formula	symmetry	case	observed	functional	remark	result
TaZrMoS6	-	2D sheet, cell parameters taken from MoZrTaSe6	-	r²SCAN	-	electron affinity 5.6 eV
trigonal BaGeMoO6	P312	-	-	GGA-PBE	-	E_form -2.1 eV/atom
rhombohedral Sn2Co3Se2	R-3m	-	-	GGA-PBEsol	-	D(E) averaged from about 0.2 eV below to about 0.2 eV above EF 0.554 states/eV per atom; electron spin polarization in an energy window around EF 30.42 %; maximum local spin moment 0.288 μ_B
Pt2GeSi	P4/mmm	at 8 GPa	-	GGA-PBE	doubtful	c lattice constant 6.778 Å
Ni3TeO6	R3	no spin	-	r²SCAN	-	total energy minus that of the run with ferromagnetic starting moments 1228 meV per Ni atom
tetragonal Ti2CaSrO6	I-42m	-	-	LDA	-	E_form -3.6 eV/atom
L12 InPt3	-	-	volume 15.86 Å³/atom (diffraction)	CHGNet 0.3.0 (machine-learned potential)	-	average volume per atom 17 Å³/atom
tetragonal ordered Hf0.25Zr0.75S2	P-42m	-	-	GGA-PBE	-	wavenumber of the lowest-lying optical phonon at the Brillouin zone centre (negative if imaginary) 23.45 1/cm